With WC, we obtain for YKS2 (space group #166) (under biaxial strain of +3% in the (0001) plane) a computed minimum vertical band gap of 3.031 eV.

Calculations on Li2TaNbO6 (space group I4mm) with MS2 yield a computed minimum vertical band gap of 2.124 eV.

With r²SCAN, we obtain for SrNa2GeS4 (space group #121) ([001] axis strained uniaxially by -1.5%) a computed minimum vertical band gap of 2.982 eV. When unstrained SrNa2GeS4 (R3c) is measured, the band gap is 3.8 eV (powder, optical absorption edge).

Calculations on Zn2Cd4Se3Te3 (space group #8) (uniaxial ε_[010] = -3.6%, ε⊥ = 0) with PBE yield a computed minimum vertical band gap of 0.395 eV.

Calculations on cubic KSF (under biaxial strain of +3% in the (001) plane) with LDA yield a computed minimum vertical band gap of 6.640 eV. As measured, unstrained K2SiF6 (Fm-3m) has an optical gap of 9.6 eV (powder, 7.3 K, exciton peak in synchrotron VUV luminescence excitation spectrum).

With PBE0, we obtain for cubic perovskite magnesium titanium trioxide a computed minimum vertical band gap of 4.425 eV. When MgTiO3 (R-3) is measured, the band gap is 3.7 eV (298 K).

Calculations on ScBi2GaO6 (space group R3) (on the lattice of ScBi2AlO6) with LAK yield a computed minimum vertical band gap of 3.748 eV.

Calculations on cadmium monoxide (CdO) (space group #136) with HSE06 yield a computed minimum vertical band gap of 1.128 eV. When CdO (Fm-3m) is measured, the smallest direct gap is 2.3 eV (approximate).

Calculations on ordered Ge1.5Si1.5N4 (space group #6) ([001] axis strained uniaxially by +1%) with PBE yield a computed minimum vertical band gap of 3.090 eV.

Calculations on a sheet of Ga2In2SSe3 (in-plane strain: +1.2%, biaxial) with PBE yield a computed minimum vertical band gap of 1.434 eV.

Calculations on MgSiO3 (space group C2/m) (+3% biaxial strain in the (100) plane, other dimensions held) with PBE0@PBE yield a computed minimum vertical band gap of 7.195 eV. Experimentally, unstrained MgSiO3 (enstatite, Pbca) has a band gap of 8.8 eV (300 K, normal-incidence specular reflectance).

With BLYP, we obtain for a sheet of ReVS4 (in-plane strain: -1%, biaxial) a computed minimum vertical band gap of 1.405 eV.

Calculations on MgZn2Te3 (space group P3m1) (-0.8% biaxial strain in the (11-20) plane) with LDA yield a computed minimum vertical band gap of 1.194 eV.

With PBEsol, we obtain for Zn2Ga3AlO8 (space group R-3m) (-0.75% biaxial strain in the (0001) plane) a computed minimum vertical band gap of 2.991 eV.

With HSE06, we obtain for ordered ZnSe0.5S0.5 (space group #156) a computed minimum vertical band gap of 2.614 eV.

With HSE06@PBE, we obtain for diindium pentatelluride (In2Te5) (space group #87) a computed minimum vertical band gap of 1.652 eV.